In experiments on ZrCo2 (Fd-3m), the volume is 13.89 Å³/atom (diffraction). When C15 ZrCo2 is calculated with DFT-PBEsol, the volume is 13 Å³/atom.
Experiment gives LaSi (Pnma) a volume of 25.16 Å³/atom (diffraction). When FeB-type LaSi is calculated with PET-OMat (a learned potential that was trained on PBE), at its own relaxed structure and not DFT's, the volume is 26 Å³/atom.
Experimentally, Mn5Si3 (P63/mcm) has a volume of 12.38 Å³/atom (diffraction). When hexagonal Mn5Si3 [P63/mcm, hexagonal] is calculated with vdW-DF3-opt2, the volume is 11 Å³/atom.
In the lab, Tl2Hg3Te4 (C2/c) shows a volume of 31.42 Å³/atom (293 K, diffraction). When Tl2Hg3Te4 [C2/c] is calculated with DFT-PBE, the volume is 36 Å³/atom.
As measured, CsLu7Se11 (Cmce) has a volume of 28.19 Å³/atom (293 K, diffraction). When CsLu7Se11 [Cmce] is calculated with revPBE+D3, the volume is 27 Å³/atom.
Measurements on Ba2HgS5 (Pnma) find a volume of 27.67 Å³/atom (293 K, diffraction). When Ba2HgS5 [Pnma] is calculated with DFT-PBEsol, the volume is 27 Å³/atom.
In experiments on TiNi3 (P63/mmc), the volume is 11.67 Å³/atom (diffraction). We ran PBE+D3 on D024 TiNi3 and found that its volume is 11 Å³/atom.
In experiments on ZrO2 (P21/c), the volume is 11.70 Å³/atom (diffraction). We ran HSE06+D3 on monoclinic ZrO2 [P21/c] and found that its volume is 11 Å³/atom.
As measured, LaCuOSe (P4/nmm) has a volume of 18.19 Å³/atom (diffraction). When LaCuOSe [P4/nmm] is calculated with optB88-vdW, the volume is 18 Å³/atom.
Experiment gives MgAg (Pm-3m) a volume of 18.16 Å³/atom (diffraction). We ran RPBE on β′-MgAg and found that its volume is 19 Å³/atom.
When orthorhombic LaAl [Cmcm, orthorhombic] is calculated with rev-vdW-DF2, the volume is 26 Å³/atom.
Measurements on PdCu3 (Pm-3m) find a volume of 12.56 Å³/atom (diffraction). We ran DFT (LDA) on Cu3Au-type PdCu3 and found that its volume is 12 Å³/atom.
As measured, Mn2Al3Si3O11(OH)3 (P21/m) has a volume of 9.33 Å³/atom (diffraction). When Mn2Al3Si3O11(OH)3 [P21/m] is calculated with DFT-PBEsol, the volume is 9 Å³/atom.
When CdP2 (P43212) is measured, the volume is 23.04 Å³/atom (diffraction). We ran r²SCAN0 on beta-CdP2 [P43212] and found that its volume is 23 Å³/atom.
Measurements on Ni3B (Pnma) find a volume of 9.48 Å³/atom (293 K, diffraction). We ran DFT-r2SCAN on orthorhombic Ni3B [Pnma, orthorhombic] and found that its volume is 9 Å³/atom.
We ran BLYP on B3 BeS and found that its volume is 15 Å³/atom.
We ran vdW-DF2 on tetragonal HfAu2 [I4/mmm, tetragonal] and found that its volume is 20 Å³/atom.